DFT results

Formula; Space group; Functional; Theoretical band gap E_g [eV]; observed
Al2As3KZn; P42/mmc, #131; DFT-HSE06; 0.79; -
F4FeLi; I41md, #109; PBE0; 5.99; -
Au2O5S; Cmme, #67; DFT-HSE06; 1.02; -
ordered Mg0.5Zn0.5P2; P21/c, #14; DD-RSH-CAM with spin-orbit coupling; 1.75; -
NiPd3Zn; I4mm, #107; DFT-r2SCAN; 0.00; -
BrCsCu2I2; Cmcm, #63; r2SCAN+rVV10; 2.38; -
RbHSO4·H2O; P1; rev-vdW-DF2; 5.08; -
LaLi2N3V; C2/m, #12; DFT-HSE06; 0.73; -
Ca3NeO4Tl2; R-3m, #166; DFT-HSE06; 2.74; -
HfCo2Si2; I4/mmm; DFT-r2SCAN; 0.00; -
CeF6Mg; Fm-3m, #225; DFT-HSE06; 5.26; -
K2FeO4; Pnma; r2SCAN+U; 2.14; -
Y(SeO3)F; P21/m; DFT-HSE06; 5.61; -
2D layered perovskite cesium antimony iodide; -; DFT-HSE06; 1.83; band gap = 2.05 eV (layered perovskite)
AgBr6NaPd; R3, #146; DFT-HSE06; 1.19; -
LaTcO2N; P212121; DFT-r2SCAN; 0.00; -
Na2PdS2; Cmc21, #36; DFT-HSE06; 2.02; -
Rb2Pb2O3; P42/nnm; DD-r2SCANH with spin-orbit coupling; 2.80; -
LuAcCl6; P312; DFT-HSE06; 6.33; -
YOF (yttrium oxyfluoride); Pca21, #29; DFT-HSE06; 6.69; YOF (R-3m): band gap = 7.2 eV (powder)
Na2Se4SiZn; C2, #5; DFT-HSE06; 3.35; -
BeMn(OH)4; P21; DFT-PBE; 2.39; -
AsBr3Cl14; R3, #146; r2SCAN+D4; 1.50; -
Na2NiGaO4; P-1; r2SCAN+U; 0.78; -
AgF6FeRb2; Fm-3m, #225; DFT-HSE06; 3.77; -
KPbF3; R3c; DFT-HSE06; 5.42; -
Cl6Pb2Sr; P-62m, #189; DFT-HSE06; 4.11; -
fergusonite yttrium niobate; C2/c, #15; DFT-HSE06; 5.24; band gap = 4.55 eV (monoclinic fergusonite, powder, UV-vis diffuse reflectance)
NiRh2; Immm; DFT-r2SCAN; 0.00; -
Bi3I2LiO4; Cmcm, #63; DFT-HSE06; 2.73; -
ilmenite-type lithium niobate; R-3, #148; DFT-HSE06; 5.50; LiNbO3 (R3c): optical gap = 3.83 eV (optical absorption)
AcO4Pa; I41/amd, #141; DFT-HSE06; 4.24; -